rock-salt YN (space group Fm-3m), (001) surface, 12.3 Å film by DFT-r2SCAN → ionization potential 3.32 eV
tetragonal ordered Al0.5Ga0.5N(100) (space group P-4m2), 11.0 Å slab by PBE0 → ionization potential 6.72 eV
CdHgZnSe3 (space group P3m1), (11-20) surface, 10.5 Å film by DFT-HSE06 → ionization potential 6.09 eV
monoclinic GeSi2N4(010) (space group P2_1/m), 6.0 Å slab by PBE0@PBE → ionization potential 7.41 eV
rhombohedral AgCrSeTe(11-20) (space group R3m), 4.3 Å slab by DFT-PBEsol → ionization potential 5.27 eV
tetragonal Al3As2Bi(100) (space group I-4m2), 4.2 Å slab by DFT-PBE → ionization potential 4.58 eV
CdI2-type HfS2, 2D sheet, 1 layer thick by revPBE → ionization potential 6.32 eV
wulfenite (PbMoO4), (001) surface, 9.2 Å slab by RPBE → ionization potential 6.89 eV
cubic GaP(110), 15.4 Å slab by PBE+D3 → ionization potential 5.34 eV [expt.: ionisation energy = 5.95 eV ((110) face)]
phenacite-type Ge3N4(0001), 4.6 Å slab by DFT (LDA) → ionization potential 6.39 eV
monoclinic HfO2(001) (space group P2_1/c), 13.2 Å slab by DFT-r2SCAN → ionization potential 7.36 eV
trigonal ordered CdSe0.5Te0.5(11-20) (space group P3m1), 11.0 Å slab by DFT (LDA) → ionization potential 5.58 eV